DFT results

According to optB88-vdW, La2Sr3K2O7 [Immm] (+2.4% uniaxial strain along [100], other dimensions held) has an energy relative to the unstrained cell of 4.743 meV/atom and a uniaxial stress, positive in tension of 3.337 GPa.
According to DFT (LDA), monoclinic trinickel tetraselenide (+1.5% biaxial strain in the (010) plane) has a calculated band gap of 0.0 eV. As measured, unstrained Ni3Se4 (C2/m) has a band gap of 0 eV (metallic, no gap).
At the hybrid DFT (HSE06) level, a sheet of C (+4.8% biaxial strain in its plane) shows a calculated band gap of 0.0 eV.
According to DFT (r2SCAN), ordered Ta0.5Nb0.5N [Amm2] has a volume of 11 Å³/atom.
According to revTPSS, Ge3Si5C5Sn3 [P3m1] (-1% uniaxial strain along [1-100]) has a density of states within about 0.4 eV of the Fermi level of 0.170 states/eV per atom.
According to PET-OMAD-S (machine-learned potential), InYN2 [P4/nmm] has an elastic constant C44 of 110.8 GPa, a Poisson's ratio (Hill average) of 0.235, a longitudinal speed of sound in a polycrystal of 6.450 km/s, a transverse speed of sound in a polycrystal of 3.795 km/s and an elastic Debye temperature of 526.1 K.
According to DFT-PBEsol, manganese thiochromite [C2/m] has a lattice constant a of 12.43 Å, a lattice constant b of 3.412 Å, a lattice constant c of 5.927 Å, a density of 4.313 g/cm³, a mean distance to the nearest neighbour of 2.346 Å and a β of the conventional cell of 118.4 °.
At the DFT-PBE level, AlGaScN3 [I4mm] (remark: doubtful) shows an electron effective mass of 0.27 m_e.
According to DFT-PBE, Nb2ZrHfN4 [Pmmm] has a volume of 11 Å³/atom.
According to DFT (r2SCAN), delafossite CoPtO2 (remark: doubtful) has a density of states within about 0.2 eV of the Fermi level of 0.132 states/eV per atom.
According to DFT-PBE, Cd2CuMn [P4/mmm] (-2.4% biaxial strain in the (001) plane) has a density of states within about 0.2 eV of the Fermi level of 0.644 states/eV per atom, a spin polarisation near the Fermi level of -49.99 %, a largest spin moment on one atom of 3.697 μB and a mean in-plane stress, positive in tension of -0.411 GPa.
According to DFT (r2SCAN), sodium selenoantimonate [I-43m] (on the lattice of Na3SbS4) has a mean distance to the nearest neighbour of 2.657 Å and a mean distance from the Se site to its first shell of neighbours of 2.477 Å.